DFT results

Li4H16Sb3PC4O12 (No. 1) by MACE-MPA-0+D3(BJ) (machine-learned potential) → average volume per atom 11.7 Å3/atom
La2Y2O4I3Br (No. 107) by MACE-MPA-0+D3(BJ) (machine-learned potential) → lowest optical-branch frequency at the BZ center (negative for an imaginary mode) 49.24 cm-1
Fe2Ni (No. 71), (010) in-plane biaxial strain of +2% by PBEsol → unit-cell parameter a 2.555 Å, cell length b 3.282 Å, lattice constant c 7.962 Å, theoretical density 8.474 g/cc, mean NN distance 2.463 Å, d_min(Ni–first shell) 2.463 Å
Nb2SSeTe2 (No. 156), (0001) in-plane biaxial strain of +0.5% by HSE06 → D(E) averaged from about 0.4 eV below to about 0.4 eV above E_F 0.649 states/eV per atom
Cu2NiSn3 (No. 65) by PBEsol → lowest optical-branch frequency at the BZ center (negative for an imaginary mode) 49.47 cm-1
Ca2SnTe3 (No. 164) by GW (G0W0 from r²SCAN) → theoretical energy gap 2.02 eV
In2Al4As5P (No. 156) by r2SCAN → theoretical density 4.250 g/cc, mean NN distance 2.467 Å, unit-cell parameter a 4.075 Å, lattice constant c 20.19 Å, average distance from the P site to its 4 nearest neighbors 2.440 Å
K2Li2HfS4 (No. 12), [010], [001] shear strain component = +3.38% by HSE06 → mean NN distance 2.559 Å, d_min(S–first shell) 2.332 Å, longest S–neighbour distance in the first coordination sphere 2.612 Å
C12H12N2Te2 (No. 2), uniaxial strain ∥ [001]: -1.5% by r²SCAN+D3(BJ) → energy relative to the unstrained structure 0.035 meV per atom, uniaxial normal stress (compression negative) -0.161 GPa
SrRu2O6 (No. 162) by vdW-DF-cx → formation enthalpy -1.67 eV atom⁻¹
InGa3N2As2 (No. 160) by PBEsol → average volume per atom 17.7 Å3/atom
ZrVCu2Ge4 (No. 99) by PET-OMat-S (machine-learned potential) → G_VRH 61.55 GPa, VRH Young's modulus 157.8 GPa, elastic constant C11 192.7 GPa, elastic constant C12 103.5 GPa, elastic constant C13 87.29 GPa, elastic constant C33 156.3 GPa
InSb3S2Te4 (No. 6), (001) in-plane biaxial strain of -2% by SevenNet-0+D3(BJ) (machine-learned potential) → energy relative to the unstrained structure 3.234 meV per atom, average in-plane stress (tensile positive) -0.870 GPa
Pd4AuAgSn4 (No. 6) by r2SCAN → average volume per atom 19.5 Å3/atom
MnF3 (No. 221), non-spin-polarized by PBEsol → average volume per atom 12.8 Å3/atom; vs observed: MnF3 (C2/c): volume 12.55 Å³/atom (diffraction)
Fe2CoPd (No. 65) by PET-OMat-S (machine-learned potential) → average volume per atom 12.7 Å3/atom
MgPb3Se2Te2 (No. 160), (10-10) in-plane biaxial strain of -3% by PET-OMat-S (machine-learned potential) → average volume per atom 30.2 Å3/atom
Y2ZrC3 (P-3m1) by mBEEF → formation enthalpy -0.38 eV atom⁻¹
ordered In0.2Sc0.8N (No. 87), (001) in-plane biaxial strain of -1.5% by PBE0 → theoretical min. direct gap 3.157 eV
Y3IrAl3SnGe (P-6), +0.75% uniaxial strain along [11-20] by HSE06 → average volume per atom 20.7 Å3/atom
TaRuCoGa (No. 216) by PBEsol+DMFT → max. long-lived d moment (PM state) 0.558 Bohr magnetons, instantaneous d-shell moment (maximum over sites) 1.485 Bohr magnetons, m*/m_band 1.739
W2B3 (No. 63) by r2SCAN → elastic-constant Debye temperature T_D 539.4 K
MnTiF6 (No. 2), (010) in-plane biaxial strain of -1% by r2SCAN → average volume per atom 13.5 Å3/atom
In3GaTe3Se (Cm), -0.75% uniaxial strain along [010] by r2SCAN → unit-cell parameter a 14.31 Å, cell length b 4.273 Å, lattice constant c 7.435 Å, theoretical density 6.514 g/cc, mean NN distance 2.955 Å, d_min(Se–first shell) 2.888 Å